Computed values

Crystal, Space group, Method, Volume [Å³ per atom], experimental value
NaBF4, Pmn21, r²SCAN, 11.8, NaBF4 (Cmcm): volume = 12.11 Å³/atom (diffraction)
CBr3F, Pnma, r2SCAN+rVV10, 25.2, -
NaZnN, Pmn21, r²SCAN, 14.1, -
Na2Bi2Fe3F17, P-1, r2SCAN+rVV10, 13.8, -
BaSrBi, I4/mmm, r2SCAN+rVV10, 42.0, -
ZrTeS, P3m1, r2SCAN+D4, 27.4, -
Cs2AgScF6, Fm-3m, r²SCAN, 18.0, -
RbLuI4, P2/c, HSEsol, 47.6, -
NaBeF3, P212121, r2SCAN+rVV10, 11.3, -
Li2NiH4, I4/mmm, r²SCAN, 7.4, -
NaV2O5, Pmmn, r2SCAN+U, 12.2, "volume = 12.25 Å³/atom (295 K, diffraction)"
Dy2SiTe, R3m, GGA-PBEsol, 26.0, -